Simulation summary

formula; space group; case; theory; result; observed
orthorhombic Co3Ba2As2P2; No. 72; -; DFT (PBE); "a-axis lattice constant 10.98 Å; length of lattice vector b 13.98 Å; unit-cell edge length c 5.335 Å"; -
SrTi2SnO6; P4/mmm; -; DFT (PBEsol); "a-axis lattice constant 3.895 Å; unit-cell edge length c 7.797 Å; volumetric mass density 5.589 g/cm3; average nearest-neighbour interatomic distance 2.107 Å"; -
ZrGeO4; I-4m2; -; DFT (LDA); "a-axis lattice constant 3.788 Å; unit-cell edge length c 10.20 Å; volumetric mass density 5.171 g/cm3; average nearest-neighbour interatomic distance 1.916 Å; distance from zirconium to the closest atom in its first coordination shell 2.011 Å; longest center-to-vertex distance in the Zr coordination polyhedron 2.168 Å"; -
GaB12C2; R-3m; +2.4% uniaxial strain along [0001]; DFT (PBEsol); "a-axis lattice constant 5.617 Å; unit-cell edge length c 13.08 Å; volumetric mass density 3.114 g/cm3; average nearest-neighbour interatomic distance 1.699 Å; distance from boron to the closest atom in its first coordination shell 1.581 Å; longest center-to-vertex distance in the B coordination polyhedron 1.891 Å"; -
ZrHf2Si2Ge; Cmmm; at 15 GPa; DFT (PBE); "a-axis lattice constant 3.834 Å; length of lattice vector b 4.520 Å; unit-cell edge length c 11.35 Å; volumetric mass density 9.744 g/cm3; average nearest-neighbour interatomic distance 2.675 Å; mean distance between the hafnium site and the 12 closest atoms 2.869 Å"; -
monoclinic SnGeSi6O16; No. 5; -2% (010) biaxial strain; DFT (PBEsol); "a-axis lattice constant 15.55 Å; length of lattice vector b 7.157 Å; unit-cell edge length c 7.015 Å; volumetric mass density 2.929 g/cm3; average nearest-neighbour interatomic distance 1.652 Å; distance from oxygen to the closest atom in its first coordination shell 1.629 Å"; -
orthorhombic AgCa; No. 63; +0.5% (001) biaxial strain; DFT (r2SCAN); "a-axis lattice constant 4.135 Å; length of lattice vector b 11.37 Å; unit-cell edge length c 4.598 Å; volumetric mass density 4.544 g/cm3; average nearest-neighbour interatomic distance 3.015 Å; distance from silver to the closest atom in its first coordination shell 2.842 Å"; AgCa (Cmcm): a = 4.058, b = 11.457, c = 4.654 Å (diffraction, on the paper's own axes)
orthorhombic MoHf3N2; No. 38; +1.2% [001] uniaxial strain; DFT (PBE); "a-axis lattice constant 3.211 Å; length of lattice vector b 7.511 Å; unit-cell edge length c 7.330 Å; volumetric mass density 12.39 g/cm3; average nearest-neighbour interatomic distance 2.163 Å; distance from hafnium to the closest atom in its first coordination shell 2.190 Å"; -
monoclinic ZrHf3S6Se2; No. 8; -; PBE+D3(BJ); "a-axis lattice constant 24.22 Å; length of lattice vector b 3.640 Å; unit-cell edge length c 6.290 Å; volumetric mass density 6.057 g/cm3; average nearest-neighbour interatomic distance 2.559 Å; angle β between the conventional lattice vectors a and c 104.9 deg"; -
CdZnP2S6; -; 2D form; DFT (PBE); "a-axis lattice constant 6.146 Å; average nearest-neighbour interatomic distance 2.174 Å; geometric thickness (center to center of the outermost atoms) 3.321 Å; distance from sulfur to the closest atom in its first coordination shell 2.051 Å; longest center-to-vertex distance in the S coordination polyhedron 2.051 Å"; -
cubic BST 50/50; No. 225; -; DFT (LDA); "a-axis lattice constant 7.818 Å; volumetric mass density 5.791 g/cm3; average nearest-neighbour interatomic distance 2.116 Å; distance from titanium to the closest atom in its first coordination shell 1.955 Å; longest center-to-vertex distance in the Ti coordination polyhedron 1.955 Å"; -
orthorhombic ZnCdMg6O8; No. 65; -; DFT (LDA); "a-axis lattice constant 6.022 Å; length of lattice vector b 17.06 Å; unit-cell edge length c 2.998 Å; volumetric mass density 4.869 g/cm3; average nearest-neighbour interatomic distance 2.065 Å"; -